compound & symmetry & system & experiment & method & remark & V/N [Å³ per atom] \\
\hline
In$_2$LuS$_4$ & Imma & - & - & SG4 & - & 23.9 \\
orthorhombic Cu2GeSe3 & Imm2 & -0.5% biaxial strain in the (001) plane & unstrained Cu2GeSe3 (Cc): volume = 21.48 Å³/atom (293 K, diffraction) & PET-MAD-S 1.6 (machine-learned potential) & - & 21.5 \\
ZrRb$_2$Cl$_2$I$_4$ & C2/m & - & - & hybrid DFT (HSE06) & - & 40.3 \\
D019 SnNi$_3$ & - & - & volume = 12.89 Å³/atom (diffraction) & DFT-PBEsol & - & 12.4 \\
D022 Al$_3$V & - & -0.8% [100] uniaxial strain & - & DFT-PBEsol & - & 14.3 \\
PbAg$_2$GeS$_2$Se$_2$ & C2 & - & - & PET-MAD-S 1.6 (machine-learned potential) & - & 24.5 \\
IrSrF$_6$ & R-3 & - & - & SevenNet-l3i5 (machine-learned potential) & - & 20.0 \\
CsGeSbBr$_6$ & P312 & - & - & DFT (r2SCAN) & - & 41.5 \\
SiSn & Imm2 & -3% [001] uniaxial strain & - & MACE-MPA-0 (machine-learned potential) & - & 28.6 \\
Cu$_2$Ti$_2$Si$_2$AsP & P4mm & - & - & hybrid DFT (HSE06) & - & 14.0 \\
RbCsAsBr$_5$ & Imm2 & - & - & DFT (r2SCAN) & - & 38.7 \\
Ti$_2$Zr$_2$Se$_7$S & Cm & - & - & HSE06+D3(BJ) & - & 21.7 \\
B$_6$N$_5$Sb & Pmm2 & - & - & MS0 & - & 7.6 \\
V$_2$NbB$_6$ & P6/mmm & - & - & WC & - & 8.3 \\
Zr$_3$HfS$_3$Se$_5$ & P3m1 & - & - & r2SCAN+D3(BJ) & - & 24.4 \\
In$_3$Te$_2$ & C2/m & - & - & BEEF-vdW & - & 34.1 \\
MnRh2Al3 & P4/mmm & +0.75% biaxial strain in the (001) plane & - & DFT-PBEsol & - & 13.0 \\
MoCrLa$_2$O$_8$ & C2 & +1% [001] uniaxial strain & - & SevenNet-0 (machine-learned potential) & - & 13.9 \\
hcp Cd & P63/mmc & -1.5% uniaxial strain along [11-20] & unstrained Cd (P63/mmc): volume = 21.59 Å³/atom (diffraction) & hybrid DFT (HSE06) & - & 21.9 \\
CaLaIrCu & Amm2 & - & - & DFT-PBEsol & - & 22.7 \\
Ga$_3$CoLa & I4mm & - & - & DFT-PBEsol & - & 18.3 \\
TiZrHf$_2$S$_4$Se$_4$ & C2/m & - & - & HSE06+D3(BJ) & - & 21.8 \\
BaSrCuGe & R3m & - & - & DFT (r2SCAN) & - & 35.6 \\
TiGeO$_4$ & Cmmm & - & - & rMS-RPBEl & - & 10.2 \\
GaIn$_3$As$_2$P$_2$ & Pmm2 & - & - & DFT (r2SCAN) & - & 25.6 \\
Ti$_3$TaCN$_3$ & P-6m2 & - & - & SevenNet-0 (machine-learned potential) & - & 11.8 \\
Al3InNP2As & Pm & - & - & DFT (r2SCAN) & - & 19.1 \\
MgLiBO$_3$ & P-1 & - & - & DFT (r2SCAN) & - & 9.5 \\
La$_3$As$_2$Sb & P-3m1 & - & - & HSEsol & - & 30.4 \\
LiFeBr4 & I-4 & - & - & r2SCAN+rVV10 & doubtful: it relaxed to a cell whose proportions differ from the given one's by over 8% & 29.4 \\
inverse perovskite InTi$_3$N & - & (001) biaxial strain, ε = -2% & - & DFT (r2SCAN) & - & 14.6 \\
NO$_2$ & P-1 & under 4 GPa & NO2 (P21/c) at ambient pressure: volume = 13.54 Å³/atom (228 K, diffraction) & r2SCAN+D4 & - & 10.6 \\